At the DFT-r2SCAN level, orthorhombic CrAs shows an E_f of -0.41 eV atom⁻¹.
At the PBE+D3 level, Hf2SnC MAX phase (#194) shows an E_f of -0.82 eV atom⁻¹.
According to vdW-DF2, karelianite (V2O3) has an E_f of -2.60 eV atom⁻¹. In experiments on V2O3 (R-3c), the formation enthalpy is -1210 kJ/mol (298 K).
At the BEEF-vdW level, cubic MnGa4 (#229) shows an E_f of -0.15 eV atom⁻¹.
According to rev-vdW-DF2, ThCr2Si2-type BaPd2As2 (I4/mmm) has an E_f of -0.78 eV atom⁻¹.
According to AM05, cubic Li2ZnGe (#216) has an E_f of -0.31 eV atom⁻¹.
At the r²SCAN+rVV10 level, monoclinic Bi2CdS4 (#12) shows an E_f of -0.55 eV atom⁻¹.
According to vdW-DF2, delta-NaAsSe2 has an E_f of -0.60 eV atom⁻¹.
According to DFT-PBE, tetragonal MnPt (#123) has an E_f of -0.47 eV atom⁻¹.
According to vdW-DF3-opt2, D023 HfAl3 has an E_f of -0.41 eV atom⁻¹. Experimentally, it has a formation enthalpy of -148 kJ/mol (give or take 0.021, at 300 K, by direct drop calorimetry).
According to BEEF-vdW, rock-salt RbH has an E_f of -0.21 eV atom⁻¹. Experimentally, RbH (Fm-3m) has a formation enthalpy of -54.3 kJ/mol (B1, 298.15 K).
At the revTPSS level, Tl-2212 (Tl2Ba2CaCu2O8) shows an E_f of -1.54 eV atom⁻¹.
According to BEEF-vdW, cubic Mg3Al2Si3O12 (#230) has an E_f of -2.86 eV atom⁻¹. When it is measured, the formation enthalpy is -6286.5 kJ/mol, or -3.2578 eV/atom (pyrope, 298 K, assessed for consistency with phase equilibria).
At the MS2 level, cubic K2S (#225) shows an E_f of -1.17 eV atom⁻¹. In the lab, K2S (Fm-3m) shows a formation enthalpy of -88 kcal/mol (298 K).
At the DFT-r2SCAN level, monoclinic InSb2Se4Br (#12) shows an E_f of -0.51 eV atom⁻¹.
According to r²SCANh, L21 Ru2TiSi has an E_f of -1.11 eV atom⁻¹.
At the DFT-r2SCAN level, Th3Si2 (P4/mbm) shows an E_f of -0.68 eV atom⁻¹. As measured, it has a formation enthalpy of -279.6 kJ/mol (298 K).
According to r²SCANh, xenotime TmPO4 has an E_f of -3.37 eV atom⁻¹. As measured, TmPO4 (I41/amd) has a formation enthalpy of -1965 kJ/mol (powder, 298.15 K, oxide-melt solution calorimetry).
At the BLYP level, AlB2-type UB2 shows an E_f of -0.51 eV atom⁻¹. When it is measured, the formation enthalpy is -161.6 kJ/mol (298 K).
At the r²SCAN+rVV10, corrected for spin-orbit coupling level, Pb3Bi2S6 (Cmcm) shows an E_f of -0.44 eV atom⁻¹.
According to optB88-vdW, Ag2CrO4 (Pnma) has an E_f of -1.25 eV atom⁻¹. As measured, Ag2CrO4 (Pnma) has a formation enthalpy of -731.8 kJ/mol (orthorhombic, 298.15 K).
According to r²SCAN0, CsCl-type RuAl has an E_f of -0.93 eV atom⁻¹. In experiments on it, the formation enthalpy is -124.1 kJ/mol (powder, direct synthesis calorimetry).
According to AM05, orthorhombic OsB2 (Pmmn) has an E_f of -0.24 eV atom⁻¹.
According to r²SCAN+D3, EuGe2-type SrGe2 has an E_f of -0.60 eV atom⁻¹.